DFT results

formula & space group & system & method & remark & result & lab value \\
\hline
brizziite (NaSbO$_{3}$) & - & - & HSE & - & ΔH$_{f}$ -1.64 eV/atom & - \\
BaPtSi3 & I4mm & - & isotropic Eliashberg theory in PBEsol & - & superconducting transition temperature from isotropic Eliashberg theory 1.0 K & superconducting temperature = 2.25 K (on a polycrystal) \\
rhombohedral Sb$_{2}$Te$_{3}$ & R$\bar{3}$m & - & optB86b-vdW & - & ΔH$_{f}$ -0.12 eV/atom & formation enthalpy = -56.5 kJ/mol, or -0.117 eV/atom (rhombohedral, 298 K) \\
potarite (PdHg) & - & - & r²SCAN & - & mean atomic volume 17.5 Å3/atom & volume = 16.91 Å³/atom (diffraction) \\
K2Cu2HfTe4 & C222 & - & r2SCAN, of the electrons alone, at long wavelengths & - & Δn 0.240; n 2.510 & - \\
BaGeP$_{2}$S$_{6}$ & P2$_{1}$ & - & r2SCAN+rVV10 & - & static dielectric constant 11.6 & - \\
ThWO$_{4}$(TeO$_{3}$) & P2$_{1}$/c & - & r²SCAN & - & effective hole mass m$_{h}$* along the direction of largest mass 2.99 m0; splitting between the top two valence bands at the VBM 0.51 eV; smallest splitting between the lowest and next conduction bands near the conduction band minimum 0.00 eV; closest approach in energy of the top valence band to the next lower band around the VBM 0.19 eV; energy separation between the CBM and the opposite-spin conduction band edge 0.00 eV; depth of the highest opposite-spin valence state below the valence band maximum 0.00 eV & - \\
Na$_{3}$ScGe$_{2}$O$_{7}$ & Pnma & - & r²SCAN & - & ε$_{∞}$ 2.97; lowest optical phonon frequency 50 cm⁻¹; highest phonon frequency at Γ with the non-analytical term correction 878 cm⁻¹; dielectric factor 1/ε∞ − 1/ε0 in the Fröhlich coupling 0.237 & - \\
LiOsGa$_{2}$ & Fm$\bar{3}$m & - & r²SCAN & - & ΔH$_{f}$ -0.20 eV/atom & - \\
Cs$_{2}$Ag$_{2}$TiS$_{4}$ & P4$_{2}$/mcm & - & Boltzmann equation in r2SCAN+rVV10 & - & mean κ$_{lat}$ at room temperature obtained by solving the phonon Boltzmann equation with r2SCAN force constants 0.97 W m⁻¹ K⁻¹ & - \\
Bi$_{2}$SnTe$_{2}$ & I4/mmm & - & r²SCAN & - & solar absorptance of a flat surface 19 %; −ε$_{1}$/ε$_{2}$ at 350 nm 2.67; reflectance at 350 nm 81 %; daylight transmittance at a film thickness of 10 nm 20 %; polarization-dependent reflectance difference (350 nm) 4 points; principal plasma energy ratio ħω_p,mid/ħω_p,max 0.98 & - \\
Cd$_{3}$BeTe$_{4}$ & P$\bar{4}$3m & - & r²SCAN & - & calculated electronic band gap 1.68 eV & - \\
CaCuZnP$_{2}$ & P3m1 & - & r2SCAN+rVV10 & - & optical transmission window width above the lowest-energy plasmon 0.34 eV; hyperbolic bandwidth 0.00 eV; metric chroma (C*) 20; CIELAB lightness 53; a* (redness/greenness) -17; b* -9 & - \\
BeCO$_{3}$ & Ama2 & - & r2SCAN+rVV10 & - & mean atomic volume 10.2 Å3/atom & - \\
Hg$_{2}$NbCl$_{7}$ & Cc & temperature: 300, bands: hse06, carriers: holes, doping: 19 & derived from HSE06 and from r2SCAN's bands fitted to HSE06's (with spin-orbit coupling) & - & calculated E$_{g}$ (with SOC) 2.58 eV & - \\
Hf$_{2}$ON$_{2}$ & Immm & - & r²SCAN & - & ΔH$_{f}$ -2.34 eV/atom & - \\
zeta-V2O5 & C2/m & - & r2SCAN+rVV10 & - & static dielectric constant 21.3 & V2O5 (Pmmn): static permittivity = 13.8 \\
ScOI & P4/nmm & - & r²SCAN & - & DOS effective mass of electrons m$_{de}$ 5.87 m0; electron effective mass in the lightest direction 2.05 m0; electron effective mass in the heaviest direction 2.62 m0; energy separation to the next conduction band at the CBM 0.09 eV; DOS effective mass m$_{d}$* for holes 3.60 m0; lowest hole effective mass in any crystal direction 0.40 m0 & - \\
YPd & Cmcm & - & r²SCAN & - & intraband plasma energy at the r2SCAN level 4.77 eV; 300 K resistivity of 8-nm-wide square nanowires calculated with the r²SCAN functional 19.1 μΩ-cm; electrical resistivity due to phonon scattering at 77 K, calculated with Ziman's formula and the r2SCAN functional 3.05 μΩ-cm; temperature coefficient of the phonon-limited resistivity at room temperature in r2SCAN 0.35 % per K; r2SCAN Drude scattering time τ at room temperature 13.9 fs; electrical resistivity anisotropy ratio (max/min) 2.49 & - \\
VCrB$_{4}$ & R3m & - & r²SCAN & - & mean atomic volume 8.1 Å3/atom & - \\
LuBi$_{2}$O$_{4}$I & P4/mmm & - & r²SCAN & - & static relative permittivity ε$_{s}$ entering the polaron model 24.3 & - \\
Ge$_{3}$TeS$_{2}$ & Pnma & - & r²SCAN & - & magnetic moment per atom 0.00 μB/atom & - \\
NaBi$_{2}$O$_{2}$Cl$_{3}$ & I4/mmm & - & r²SCAN & - & calculated electronic band gap 2.36 eV & - \\
HfNb$_{2}$ & I4/mmm & - & r²SCAN & - & ΔH$_{f}$ 0.04 eV/atom & - \\
GeO$_{2}$ & P$\bar{3}$1m & - & HSE & - & calculated direct gap E$_{g}$^dir 5.69 eV & GeO2 (rutile, P42/mnm): band gap = 4.68 eV \\
ScMg$_{2}$Ga$_{2}$Al$_{5}$ & Cmmm & - & r²SCAN & - & solar absorptance of a flat surface 28 %; −ε$_{1}$/ε$_{2}$ at 300 nm 1.90; reflectance at 300 nm 79 %; daylight transmittance at a film thickness of 10 nm 9 %; polarization-dependent reflectance difference (300 nm) 1 points; principal plasma energy ratio ħω_p,mid/ħω_p,max 0.99 & - \\
MgGa$_{3}$Ge & P4/nmm & compare: mixture & GGA-PBE & - & DFT-PBE atomic volume 19.74 Å3/atom; ΔE$_{f}$ (PBE) -0.014 eV/atom & - \\
NaSnI$_{3}$ & Imm2 & - & r2SCAN+rVV10, averaged at 300 K & - & average effective mass of holes 0.45 m0 & - \\
TiAu$_{2}$Zn & Fm$\bar{3}$m & - & GGA-PBE & - & mean atomic volume 16.6 Å3/atom & - \\
Sc$_{3}$P & Pnma & - & GGA-PBE & - & lowest intraband plasma frequency over all polarization directions 1.04 eV; largest plasma energy ħω_p along any direction 1.22 eV; root mean square Fermi velocity 1.21 10⁵ m/s; product of bulk resistivity and electron mean free path 48.6 10⁻¹⁶ Ω m²; resistivity–mean free path product along the most favorable axis 43.8 10⁻¹⁶ Ω m²; resistivity scaling figure of merit ρ$_{0}$ × λ (worst axis) 56.3 10⁻¹⁶ Ω m² & - \\
BaThPd$_{2}$P$_{2}$ & P6$_{3}$/mmc & - & r²SCAN & only rough, in a semimetal & principal plasma energy ratio ħω_p,mid/ħω_p,max 1 & - \\
Li$_{4}$MgSeS$_{2}$ & R$\bar{3}$m & - & HSE & - & ΔH$_{f}$ -1.43 eV/atom & - \\